{"formula": "BaSe2 (barium diselenide)", "sg": "I4/mcm", "xc": "DFT-PBEsol", "volume [Å³/atom]": 30.2, "experiment": "BaSe2 (C2/c): volume 33.10 Å³/atom (diffraction)"}
{"formula": "Al1 O1 Sr3", "sg": "Pm-3m", "xc": "DFT-r2SCAN", "volume [Å³/atom]": 27.6}